Simulation summary

According to HSE06+D3, Al2Mg2Se5 (P-3m1) (at 1 GPa) has a calculated band gap of 2.28 eV.
According to DFT-r2SCAN, MnRh2In (P4/mmm) (-1% biaxial strain in the (001) plane) has a net magnetic moment μ of 1.15 Bohr magnetons per atom.
At the RPA@PBEsol level, AlSnMn2 (P4/mmm) (remark: doubtful: it includes the strain energy of another functional's geometry) shows a formation enthalpy of 0.04 eV atom⁻¹.
At the DFT-r2SCAN level, Sn4NiAuPd2 (P-3m1) shows a C33 of 147.2 GPa, a C44 of 60.19 GPa, a Poisson's ratio (Voigt–Reuss–Hill average) of 0.370, a longitudinal sound speed in the polycrystalline material of 3.952 km s⁻¹, an aggregate shear-wave velocity VS of 1.796 km s⁻¹ and a Debye temperature from elastic constants of 222.3 K.
At the DFT-PBEsol level, MnCr3O8 (Cm) shows a formation enthalpy of -1.82 eV atom⁻¹.
At the DFT-PBEsol level, Ni4Ta3 (I4/mmm) shows a formation enthalpy of -0.29 eV atom⁻¹.
At the DFT-r2SCAN level, Ru3Co3Ni (I4mm) (-4.5% biaxial strain in the (001) plane) (remark: doubtful) shows a total energy per atom referenced to zero strain of 42.94 meV per atom and a mean in-plane stress σ∥ (positive = tensile) of -14.50 GPa.
According to DFT-PBEsol, Ga4NiPdTi2 (Amm2) has an average volume per atom of 14.7 Å³ per atom.
At the rev-vdW-DF2 level, SO3 (P21/c) (-1% uniaxial strain along [001]) shows an average volume per atom of 13.0 Å³ per atom. In the lab, unstrained SO3 (P21/c) shows a volume of 13.78 Å³/atom (diffraction).
At the PET-OMat-S+D3(BJ) (machine-learned potential) level, ZnPtVLi (F-43m) shows an average volume per atom of 13.0 Å³ per atom.
According to DFT-r2SCAN, Ga2Zn3Se6 (R3) (-2% biaxial strain in the (10-10) plane) has an electron band mass of 0.19 m₀.
According to BEEF-vdW, MoSn2SSe5 (P3m1) has a density of electronic states g(E) within roughly 0.2 eV on either side of the Fermi level of 0.291 states/eV per atom.
At the DFT-PBEsol level, Fe2Co5Ni (I4/mmm) shows an average volume per atom of 10.6 Å³ per atom.
According to PET-OMAD-S (machine-learned potential), MgTi2O4 (Cmcm) (-1.5% biaxial strain in the (001) plane) has a total energy per atom referenced to zero strain of 5.208 meV per atom and a mean in-plane stress σ∥ (positive = tensile) of -5.792 GPa.
At the DFT-HSE06 level, SnMg3SeTe3 (R3m) shows a calculated band gap of 0.65 eV.
At the MACE-MPA-0 (machine-learned potential) level, Sr2GeO2Se2 (C2/m) shows a lowest optical phonon frequency at Γ (imaginary shown as negative) of -117.8 cm-1.